Calculated properties

η-AuSn4 (Ccce, No. 68), +1.6% uniaxial deformation along [100], cell otherwise fixed by MVS -> calculated band gap 0.00 eV
Al2MgO6Sn (P-3m1, No. 164) by SOGGA11 -> calculated smallest direct gap 0.727 eV
AgLaSnSr (F-43m, No. 216) by hybrid DFT (HSE06) -> bulk modulus 44 GPa
H4K4SSe2Te (Cm, No. 8) by r²SCAN+D3(BJ)-ATM+SOC -> calculated band gap 3.21 eV
In3Ga2Sb5 (R3m) by DFT (PBEsol) -> volume 32.2 Å³ per atom
ordered MgSe0.5Te0.5 (P3m1, No. 156) by mBEEF -> calculated band gap 2.76 eV
BaAsF (Cmcm), +2% biaxial strain in the (001) plane by r²SCAN+SOC -> energy relative to the unstrained cell 5.905 meV/atom, mean in-plane stress, positive in tension 1.905 GPa
Cd4PbSeTe4 (Imm2, No. 44) by PET-MAD-S 1.6+D3(BJ) (machine-learned potential) -> formation energy -0.51 eV per atom
Hg2Mg2SeTe3 (P3m1, No. 156) by DFT (r2SCAN) (remark: without LO-TO splitting) -> highest zone-center phonon frequency 270 cm⁻¹
stannite-type CuInMn2Se4 (I-42m, No. 121) by DFT (LDA) -> calculated smallest direct gap 0.662 eV
Mg2Pb5S4Se3 (R3m) by hybrid DFT (HSE06) -> calculated band gap 0.81 eV
CuSi2Zr (P4/nmm, No. 129) by MACE-MPA-0 (machine-learned potential) -> volume 15.5 Å³ per atom
skippenite (Bi2Se2Te), +1.5% biaxial strain in (0001), no Poisson relaxation by GFN1-xTB (tight binding) -> energy relative to the unstrained cell 3.537 meV/atom, mean in-plane stress, positive in tension 1.308 GPa
MgSbZr (P4/nmm, No. 129) by DFT (PBEsol) -> resistivity times mean free path, ρλ (in the basal plane) 22.23 10⁻¹⁶ Ω m², resistivity times mean free path, ρλ (along c) 647.0 10⁻¹⁶ Ω m², Poisson's ratio (Hill average) 0.274, longitudinal speed of sound in a polycrystal 4.719 km/s, transverse speed of sound in a polycrystal 2.634 km/s, elastic Debye temperature 308.4 K
Hf2RhAu3 (P4mm), -1% uniaxial strain along [110] by DFT (r2SCAN) -> calculated band gap 0.00 eV
Pd2Pt (Cmcm, No. 63), -3% strain applied along the [001] axis by DFT (r2SCAN) -> lowest optical phonon at the zone centre (negative if imaginary) 92.91 cm⁻¹
MgAl4As4Se (R3m) by PET-OMat-S (machine-learned potential) -> lowest optical phonon at the zone centre (negative if imaginary) 41.99 cm⁻¹
Ga3InP3Sb (P3m1, No. 156) by hybrid DFT (HSE06) -> formation energy -0.33 eV per atom
CaGeIr2Si (I4mm, No. 107), (100) in-plane biaxial strain of -1% by MS1 -> density of states within about 0.2 eV of the Fermi level 0.262 states/eV per atom, energy relative to the unstrained cell 2.958 meV/atom, mean in-plane stress, positive in tension -2.822 GPa
Ge5Si3 (Cm) by hybrid DFT (HSE06) -> volume 21.8 Å³ per atom
AsGa5N2Sb2 (R3m, No. 160) by DFT (LDA) -> density of states within about 0.2 eV of the Fermi level 0.173 states/eV per atom
D03 Mg3Nd by DFT (r2SCAN) -> density of states within about 0.2 eV of the Fermi level 2.165 states/eV per atom, mean Fermi velocity 1.197 10⁵ m/s, spin polarisation near the Fermi level 80.92 %, largest spin moment on one atom 3.522 μB [experimental value: ordered moment = 1.3 μB (for Nd, 2 K, neutron diffraction)]
VPt5 (Cmmm) by rev-vdW-DF2 -> net magnetic moment 0.11 μB per atom
B2GaInN4 (I-42m, No. 121), (110) in-plane biaxial strain of +0.8% by DFT (r2SCAN) -> lowest optical phonon at the zone centre (negative if imaginary) 207.1 cm⁻¹, mean lattice thermal conductivity at 300 K 23.13 W/(m K), mean lattice thermal conductivity at 300 K with a single isotope of each element 23.35 W/(m K)
ordered In0.5Ga0.5P (R3m, No. 160) by DFT (LDA) -> calculated band gap 0.68 eV [experimental value: In0.5Ga0.5P (alloy, F-43m): band gap = 1.9 eV (298 K, direct, random alloy (disordered Ga/In))]
Al4Ti3W (C2, No. 5) by MACE-MPA-0 (machine-learned potential) -> shear modulus (Hill average) 67.23 GPa, Young's modulus (Hill average) 174.5 GPa, Poisson's ratio (Hill average) 0.297, longitudinal speed of sound in a polycrystal 6.371 km/s, transverse speed of sound in a polycrystal 3.421 km/s, elastic Debye temperature 453.9 K
Cd2MgTe5Zn2 (R3m, No. 160) by DFT (r2SCAN) -> hole mass (harmonic mean over directions) 0.306 m_e
Al2In3LaTe6 (Cm, No. 8) by hybrid DFT (HSE06) (remark: doubtful: it includes the strain energy of another functional's geometry) -> formation energy -0.60 eV per atom
MoPd4 (R-3m, No. 166), (0001) in-plane biaxial strain of -0.75% by DFT (r2SCAN) -> lattice constant a 2.743 Å, lattice constant c 34.14 Å, density 11.68 g/cm³, mean distance to the nearest neighbour 2.732 Å, shortest distance from Mo to its first shell of neighbours 2.725 Å, longest distance from Mo to its first shell of neighbours 2.743 Å
BaCa2S3 (Immm, No. 71) by DFT (PBEsol) -> lowest optical phonon at the zone centre (negative if imaginary) 88.20 cm⁻¹, mean electronic relative permittivity 5.171, long-wavelength refractive index (mean over directions) 2.274
MgZn4S3Te2 (Imm2), +1% uniaxial strain along [100] by RS-DDH -> calculated band gap 2.18 eV
Os3As2 (P-3m1) by SevenNet-0 (machine-learned potential) -> volume 16.0 Å³ per atom